First-principles data

Crystal	Space group	Case	observed	Theory	Remark	Result
orthorhombic Sc4SiPS2	Cmme	-	-	GGA-PBEsol	-	density of states N(E) averaged over approximately EF ± 0.4 eV 0.261 states/eV per atom; E − E(I-4m2 ordering) 3.050 meV atom⁻¹
tetragonal Ni2TaZn	P4/mmm	in the MgTaNi2 lattice	-	mBEEF	-	density of states N(E) averaged over approximately EF ± 0.2 eV 0.685 states/eV per atom; Fermi velocity averaged over the Fermi surface 3.532 10⁵ m/s
rhombohedral Al3Au2In2Sb7	R3m	-	-	HSE	-	computed band-gap energy 0.00 eV
tetragonal NbCoMnSi2	I-4m2	in the MnCoZrSi2 lattice	-	HSE12s	-	density of states N(E) averaged over approximately EF ± 0.2 eV 0.246 states/eV per atom; spin polarization near the Fermi level -41.55 %; largest local magnetic moment (spin contribution) 3.643 Bohr magnetons
orthorhombic ZnCd2SSe2	Cmc2_1	uniaxial strain ε = -1.2% along [100]	-	r2SCAN50	-	computed band-gap energy 4.46 eV
monoclinic V2OH2F2	C2/c	strained +1.2% in shear between [010] and [001]	-	optB88-vdW	-	average electron effective mass 2.33 m_e
monoclinic PbBa2SrTe4	P2/m	-	-	r²SCAN	-	shear sound speed (polycrystalline) 1.875 km/s; θD^el 181.3 K
trigonal NiPt2	P-3m1	-	-	r2SCAN+SOC	-	density of states N(E) averaged over approximately EF ± 0.2 eV 0.790 states/eV per atom; largest local magnetic moment (spin contribution) 1.101 Bohr magnetons; highest atom-resolved orbital moment mL in absolute value 0.050 Bohr magnetons
tetragonal FeWTa2	P4/mmm	FM ordering	-	HISS	-	magnetization M 0.23 Bohr magnetons per atom
C6N4	P21/c	-0.8% biaxial strain in the (010) plane	-	rev-vdW-DF2	doubtful	orientationally averaged effective hole mass (harmonic average) 1.939 m_e
orthorhombic Co3Al2NiPt4	Amm2	-	-	HISS	-	magnetization M 0.75 Bohr magnetons per atom
orthorhombic Cd4BeSe3Te2	Imm2	-	-	SevenNet-l3i5 (machine-learned potential)	-	cell volume per atom 29.6 Å^3/atom
monoclinic Ti2PtPd	Pm	in the NiPdTi2 lattice	-	r²SCAN	-	density of states N(E) averaged over approximately EF ± 0.2 eV 0.839 states/eV per atom; Fermi velocity averaged over the Fermi surface 3.359 10⁵ m/s
SrMgO4	C2	+1.5% biaxial strain in the (100) plane, other dimensions held	-	TASK	-	median ħω of optical transitions 11.67 eV
monoclinic HgMg5O6	C2/m	-	-	optB88-vdW	-	computed band-gap energy 1.78 eV
tetragonal GaCu3Pd4	I4/mmm	-	-	GGA-PBEsol	-	heat of formation -0.35 eV/atom
rhombohedral Bi8Te3	R-3m	-	-	SCAN+rVV10	-	heat of formation -0.07 eV/atom
tetragonal Sn3AgAu4Ca2	P-4m2	-	-	GGA-PBEsol	-	density of states N(E) averaged over approximately EF ± 0.2 eV 0.445 states/eV per atom
tetragonal NbAl4C5	I4/m	-	-	r2SCAN+SOC	-	density of states N(E) averaged over approximately EF ± 0.2 eV 0.498 states/eV per atom
YFe2Al2	I4/mmm	-	-	MACE-MPA-0 (machine-learned potential)	-	compression modulus 98 GPa
AgAlGeO4	I-4	-1.2% biaxial strain in the (001) plane	-	r²SCAN	-	lattice strain perpendicular to the (001) planes 1.758 %
alpha-CrSr2O4	I4/mmm	collinear up-up-down state	-	r2SCAN-L	-	density of states N(E) averaged over approximately EF ± 0.4 eV 0.452 states/eV per atom; spin polarization near the Fermi level 23.28 %; largest local magnetic moment (spin contribution) 1.988 Bohr magnetons
cubic HfSTe	F-43m	-	-	PET-OMat-S (machine-learned potential)	-	longitudinal acoustic velocity (polycrystalline average) 3.006 km/s; shear sound speed (polycrystalline) 1.642 km/s; θD^el 179.1 K
monoclinic BiLaO4	C2/c	-	-	SOGGA11	doubtful: it includes the strain energy of another functional's geometry	heat of formation -1.62 eV/atom
L12 FeNi3	-	-	C11 = 250.8 GPa (rectangular parallelepiped resonance), C12 = 153.8 GPa (rectangular parallelepiped resonance)	GGA-PBEsol	-	density of states N(E) averaged over approximately EF ± 0.2 eV 0.757 states/eV per atom; spin polarization near the Fermi level -58.75 %; Voigt–Reuss–Hill shear modulus 107.2 GPa; VRH Young's modulus 277.2 GPa; elastic stiffness constant C11 313.9 GPa; elastic stiffness constant C12 178.0 GPa
cubic Rb2SiH6	Fm-3m	-	-	PET-MAD-S 1.6 (machine-learned potential)	-	cell volume per atom 14.8 Å^3/atom
monoclinic Ir2O2BrCl3	C2	-	-	r2SCAN+rVV10	-	average distance from the Ir site to its 2 nearest neighbors 1.892 Å
monoclinic Re4NbTa2	C2/m	-	-	GGA-PBEsol	-	lowest zone-center optical phonon frequency (negative if imaginary) 107.5 1/cm
rhombohedral Al5Co2	R-3m	ISPIN = 1	-	LDA	-	density of states N(E) averaged over approximately EF ± 0.4 eV 0.681 states/eV per atom
β-Si3N4	P6_3/m	-2.4% [0001] uniaxial strain, lateral dimensions fixed	-	r2SCAN+rVV10	-	orientationally averaged effective hole mass (harmonic average) 1.125 m_e; elastic strain energy 11.05 meV atom⁻¹; longitudinal stress in uniaxial tension (+) or compression (−) -14.56 GPa
orthorhombic FeCo	Pnma	-	FeCo (Pm-3m): ordered moment = 2.9 μB (for Fe, ordered alloy, neutron diffraction and magnetometer)	GGA-PBEsol	-	density of states N(E) averaged over approximately EF ± 0.2 eV 1.117 states/eV per atom; spin polarization near the Fermi level -43.49 %; largest local magnetic moment (spin contribution) 2.576 Bohr magnetons
tetragonal Sn2Cu4Sr	I4/mcm	-1.2% (001) biaxial strain	unstrained Sn2Cu4Sr (I4/mcm): a = 8.176, c = 7.799 Å (single crystal, diffraction)	r²SCAN	-	unit cell dimension a 8.085 Å; unit-cell parameter c 7.810 Å; D_calc 7.536 g/cc; mean nearest-neighbour (NN) spacing 2.651 Å; distance from tin to the closest atom in its first coordination shell 2.646 Å; d_max from Sn to its first coordination shell 2.715 Å